Computed values

| Crystal | Space group | Functional | Remark | Result | measured |
|---|---|---|---|---|---|
| monoclinic Hg3Se2Br2 | C2/m | B3LYP | it relaxed far from the starting structure | cell parameter a 20.092 Å; cell parameter along the b axis 9.852 Å; lattice constant c 9.755 Å; unit-cell angle β 90.54 ° | a = 17.529, b = 9.408, c = 9.775 Å (on the paper's own axes) |
| CoP3 | Im-3 | revPBE+D3 | - | cell parameter a 7.591 Å | a = 7.707 Å (skutterudite, 298 K) |
| B2 HfCo | Pm-3m | DFT-PBEsol | - | cell parameter a 3.115 Å | a = 3.165 Å (primitive cubic, powder, mechanically alloyed) |
| trigonal CaZn2P2 | P-3m1 | LAK | - | cell parameter a 4.059 Å; lattice constant c 6.854 Å | a = 4.038, c = 6.836 Å (trigonal P-3m1 Zintl phase, powder X-ray diffraction refinement) |